Calculated properties

PBEsol gives orthorhombic Ba2Si3Ge [C2221, No. 20] an average volume per atom of 26 A^3/atom.
r2SCAN predicts that FeSi-type ruthenium monosilicide [P213, No. 198] has an average volume per atom of 13 A^3/atom.
SevenNet-0 (machine-learned potential) gives rock salt indium(II) selenide (at a pressure of 1 GPa) an average volume per atom of 26 A^3/atom.
rigid-ion Morse (force field) gives high-temperature clinoenstatite (magnesium metasilicate) an average volume per atom of 11 A^3/atom. Experiment gives MgSiO3 (Pbca) a volume of 10.39 Å³/atom (diffraction).
PET-OMat-S (machine-learned potential) gives ZnSeO3 [Pbca] (+0.75% uniaxial strain along [100]) an average volume per atom of 14 A^3/atom. In the lab, unstrained ZnSeO3 (Pbca) shows a volume of 13.40 Å³/atom (diffraction).
SevenNet-0 (machine-learned potential) predicts that In3Ga2AlSb6 [C222] has an average volume per atom of 33 A^3/atom.
MACE-MPA-0 (machine-learned potential) gives orthorhombic MgZn3Se4 [Pmm2, No. 25] an average volume per atom of 25 A^3/atom.
r2SCAN predicts that barium monoferrite (BaFe2S4) (+2% uniaxial deformation along [100]) has an average volume per atom of 23 A^3/atom.
PBE+D3(BJ) predicts that Zn3In2S6 [P3m1] (+3.6% biaxial strain in the (0001) plane) has an average volume per atom of 22 A^3/atom. In experiments on unstrained Zn3In2S6 (P3m1), the volume is 22.29 Å³/atom (diffraction).
PBE gives orthorhombic lead zirconate titanate 50/50 [Amm2, No. 38] (+2% uniaxial deformation along [010]) an average volume per atom of 14 A^3/atom.
PBE predicts that orthorhombic SnHfSi2O8 [Pmmm, No. 47] has an average volume per atom of 11 A^3/atom.
EAM (force field) predicts that rhombohedral Co3Pd2Ni2 [R3m, No. 160] (+1.6% equibiaxial strain in (0001)) has an average volume per atom of 13 A^3/atom.
LDA predicts that CoBr2 [P-3m1] (spins alternating (0001) planes) has an average volume per atom of 20 A^3/atom.
PBE+D3 gives Ga3LuO6 [Cm] an average volume per atom of 12 A^3/atom.
PET-OMAD-S+D3(BJ) (machine-learned potential) predicts that MoSSe [P-3m1] has an average volume per atom of 17 A^3/atom.
PBEsol gives trigonal NbTiN2 [P3m1, No. 156] an average volume per atom of 12 A^3/atom.
SevenNet-l3i5 (machine-learned potential) gives tetragonal Ruddlesden-Popper Sr3Hf2O7 (-2% uniaxial deformation along [110]) an average volume per atom of 15 A^3/atom.
GFN1-xTB (tight binding) predicts that rhombohedral dibismuth triselenide [R-3m, No. 166] (-2% equibiaxial strain in (0001)) has an average volume per atom of 25 A^3/atom. Experiment gives unstrained Bi2Se3 (R-3m) a volume of 28.38 Å³/atom (diffraction).
PBEsol gives CaMnSSe [Cm] an average volume per atom of 21 A^3/atom.
revPBE predicts that orthorhombic PtSn4 [Ccce, No. 68] (-1% equibiaxial strain in (001)) has an average volume per atom of 25 A^3/atom. Experimentally, unstrained PtSn4 (Ccce) has a volume of 23.39 Å³/atom (diffraction).
rigid-ion Morse (force field) predicts that tetragonal Sr2ZrTiO6 [I4/m, No. 87] (at a pressure of 1.5 GPa) has an average volume per atom of 13 A^3/atom.
GFN1-xTB (tight binding) predicts that platinum has an average volume per atom of 17 A^3/atom. When it is measured, the volume is 15.09 Å³/atom (diffraction).
vdW-DF-cx gives tetragonal Y2AsPS8 [I-4m2, No. 119] an average volume per atom of 24 A^3/atom.
PBE predicts that tetragonal YNbO2Se2 [P-4m2, No. 115] has an average volume per atom of 19 A^3/atom.